First-principles data

When Ga4TeSeS2 (#156) (uniaxial [1-100] strain of +1%) is calculated with PBE+D3(BJ) (remark: doubtful: the gap is so narrow that the bands may be crossed or inverted), the calculated bandgap energy is 0.04 eV. When TiNb2N3 (#164) (in the HfNb2N3 lattice) is calculated with LAK, the calculated bandgap energy is 0.00 eV. We ran r2SCAN+rVV10 on Cu3Mg2CdSb4 (#111) (at 8 GPa) and found that its calculated bandgap energy is 0.00 eV. We ran r²SCAN on PbGeP2 (R3m) and found that its calculated bandgap energy is 0.36 eV. We ran optB88-vdW on WHfS2Se2 (#6) and found that its calculated bandgap energy is 0.00 eV. We ran HSE06@PBE on LiBiZr2O6 (R3) and found that its calculated bandgap energy is 4.32 eV. We ran GGA-PBEsol on Ta2NbN3 (#174) ((0001) in-plane biaxial strain of -0.5%) and found that its calculated bandgap energy is 0.00 eV. When CuCrAsCl (#160) (in the CuCrAsBr lattice) is calculated with GGA-PBE, the calculated bandgap energy is 0.53 eV. We ran GGA-PBE on TiSiO4 (Ima2) and found that its calculated bandgap energy is 3.77 eV. We ran GGA-PBE on In2V2O3S3 (#5) ((001) in-plane biaxial strain of +1.6%) and found that its calculated bandgap energy is 0.00 eV. When ScN (P63/mmc) is calculated with r²SCAN, the calculated bandgap energy is 0.37 eV. In the lab, ScN (Fm-3m) shows a band gap of 0.9 eV. We ran LDA on Ga4P3As (Amm2) (+2.25% uniaxial strain along [100]) and found that its calculated bandgap energy is 1.07 eV. Experiment gives GaP0.75As0.25 (alloy, F-43m) a band gap of 2.12 eV (300 K, indirect, single-crystal epitaxial film, optical measurement). When lanthanum diantimonide (LaSb2) (#64) is calculated with GGA-PBE, the calculated bandgap energy is 0.00 eV. When it is measured, the band gap is 0 eV (a metal, no gap). When Mg4PbSiO8 (F-43m) (+3% biaxial strain in the (111) plane, other dimensions held) is calculated with HSE06@PBE, the calculated bandgap energy is 2.99 eV. When silver hydrogen fluoride (AgHF2) (#166) is calculated with HSE06@PBE, the calculated bandgap energy is 3.70 eV. When ZrTaGe2 (Pmm2) (-2.4% uniaxial strain along [010]) is calculated with WC, the calculated bandgap energy is 0.00 eV. When a sheet of tin(II) chloride (SnCl2) is calculated with SCAN, the calculated bandgap energy is 2.66 eV. We ran GGA-PBEsol on LiCu4PAs2 (#123) (at 8 GPa) and found that its calculated bandgap energy is 0.00 eV. When In3Sc2AlN6 (#157) (in the In3AlGa2N6 lattice) is calculated with PBE0, the calculated bandgap energy is 3.55 eV. When a sheet of Hf2Ti2S4TeSe3 is calculated with rSCAN, the calculated bandgap energy is 0.19 eV. When ordered SnS0.5Se1.5 (#156) is calculated with HSE, the calculated bandgap energy is 1.21 eV. We ran GGA-PBEsol on PbSi7C8 (#160) and found that its calculated bandgap energy is 0.00 eV. We ran HSE06@PBE on K2Pb2Se5 (C2/c) and found that its calculated bandgap energy is 1.54 eV. We ran HSE on a sheet of bismuth(III) telluride (Bi2Te3) and found that its calculated bandgap energy is 1.40 eV. When Sn (Pm-3m) (at 4 GPa) is calculated with revPBE, the calculated bandgap energy is 0.00 eV. Experimentally, Sn (α, Fd-3m) at ambient pressure has a band gap of 0.0 eV (0 K). When Sr2SnMnO6 (#123) is calculated with r²SCAN (remark: not the ground state), the calculated bandgap energy is 0.00 eV. When NaLiTa2O6 (Cmmm) is calculated with rSCAN, the calculated bandgap energy is 2.82 eV. We ran LDA on chalcopyrite silver aluminium selenide (#122) (at 3 GPa) and found that its calculated bandgap energy is 1.00 eV. Experiment gives AgAlSe2 (I-42d) at ambient pressure a band gap of 2.55 eV. When HfZr2NbO8 (#115) (-3% biaxial strain parallel to (110), zero out-of-plane strain) is calculated with GGA-PBEsol, the calculated bandgap energy is 0.00 eV. We ran AM05 on TaVO5 (#107) (remark: doubtful: the gap is so narrow that the bands may be crossed or inverted) and found that its calculated bandgap energy is 0.09 eV. When Na2HCl (#166) ((0001) in-plane biaxial strain of -0.8%) is calculated with PBE0@PBE, the calculated bandgap energy is 5.84 eV. When GaAlAsSb (#156) (uniaxial [1-100] strain of +3.6%) is calculated with PBE+D3, the calculated bandgap energy is 0.00 eV.